Q: What does r2SCAN+rVV10 give for the (011) CdPtO4H2 surface (space group P2_1/c)?
A: The surface energy is 1.4 J/m2.

Task: estimate the r2SCAN result for intermetallic TaNi2Pt (space group Pmn2_1).
Answer: magnetic moment 0.0 μB/atom

As measured, SiO2 (amorphous, fused silica) has a band gap of 9.0 eV (298 K).
Task: estimate the HSE06 result for α-cristobalite SiO2 (space group P41212).
Answer: calculated band gap 7.5 eV

Task: estimate the r2SCAN+rVV10 result for intermetallic K2Au (space group P6_3/mmc).
Answer: volume 47 Å³/atom

Q: What does r2SCAN give for Ta2WCu (space group P4/nmm)?
A: The formation energy is 0.0 eV/atom.

Task: estimate the r2SCAN+U result for copper vanadium oxide (CuVO2) (space group C2/m).
Answer: volume 11 Å³/atom

Measurements on NiP3 (Im-3) find a volume of 14.92 Å³/atom (diffraction) and a formation enthalpy of -48 kcal/mol (298 K).
Q: What does LDA give for skutterudite NiP3 (compare: mixture)?
A: The volume in LDA is 14.18 Å³ per atom and the formation energy in LDA is -0.431 eV per atom.

Task: estimate the r2SCAN result for a neutral O vacancy in Sc4SbO4(AsO4)3 (space group P-4m2) (O-rich).
Answer: formation energy 1.8 eV